Simulation summary

Formula	Space group	Case	Functional	Remark	Result	expt.
GaAlSb2	Pmm2	-	r2SCAN meta-GGA	-	lattice constant a 4.358 Å; lattice parameter b 4.358 Å; c 18.43 Å	-
BaZn2Sb2	Pnma, No. 62	potassium incorporated on the barium sublattice, 12.5% K	r2SCAN meta-GGA	-	lattice constant a 10.64 Å; lattice parameter b 4.507 Å; c 11.62 Å; average distance from the impurity site to the 16 nearest atoms 3.772 Å; ΔV/V (per-atom volumes) -0.343 %	-
Na5LaW4O16	I41/a, No. 88	magnesium incorporated on the sodium sublattice (6-fold site), 1 in 10	HSE06 hybrid DFT	-	lattice constant a 11.66 Å; c 11.34 Å; average distance from the impurity site to the 6 nearest atoms 2.155 Å; ΔV/V (per-atom volumes) -2.280 %	-
TaVPd6	P4/mmm, No. 123	zirconium incorporated on the tantalum sublattice, 1 in 4	r2SCAN meta-GGA	-	lattice constant a 5.549 Å; c 3.921 Å; average distance from the impurity site to the 12 nearest atoms 2.809 Å; ΔV/V (per-atom volumes) 0.393 %	-
TiMoPd6	Pmm2, No. 25	-	r2SCAN meta-GGA	-	lattice constant a 4.503 Å; lattice parameter b 5.449 Å; c 4.829 Å	-
Fe4CoPt3	C2/m	Ag substituting for Pt (next to 4 Co and 8 Fe), 1 in 12	r2SCAN meta-GGA	doubtful: the cells may differ in a second way, such as a distortion that only some of them made, so their differences needn't come from the stated change	lattice constant a 5.492 Å; lattice parameter b 5.500 Å; c 7.615 Å; average distance from the impurity site to the 12 nearest atoms 2.673 Å; ΔV/V (per-atom volumes) 0.368 %	-
FeAl6	Cmcm	-	r2SCAN meta-GGA	-	lattice constant a 7.368 Å; lattice parameter b 6.403 Å; c 8.677 Å	a = 7.437 Å (diffraction, on the paper's own axes)
LaPt2Ag3	P6/mmm, No. 191	yttrium incorporated on the lanthanum sublattice, 1 in 6	r2SCAN meta-GGA	-	lattice constant a 5.429 Å; c 4.650 Å; average distance from the impurity site to the 6 nearest atoms 3.071 Å; ΔV/V (per-atom volumes) -0.649 %	-
FrNa2AsS4	I-42m	Te substituting for S, 1 in 16	HSE06 hybrid DFT	-	lattice constant a 7.297 Å; c 9.045 Å; mean separation between the doped site and its nearest neighbour (NN) 2.531 Å; ΔV/V (per-atom volumes) 2.061 %	-
ScCo	Pm-3m	Al substituting for Co, 1 in 16	r2SCAN meta-GGA	-	lattice constant a 3.167 Å; average distance from the impurity site to the 8 nearest atoms 2.861 Å; ΔV/V (per-atom volumes) 3.374 %	-
Ag5Cu4	C2/m, No. 12	platinum incorporated on the silver sublattice (site 2 of 3), 1 in 20	r2SCAN meta-GGA	-	lattice constant a 4.091 Å; lattice parameter b 4.068 Å; c 15.96 Å; average distance from the impurity site to the 13 nearest atoms 2.820 Å; ΔV/V (per-atom volumes) -0.502 %	-
TiMoAlN	P-3m1, No. 164	-	r2SCAN meta-GGA	-	lattice constant a 2.915 Å; c 13.96 Å	-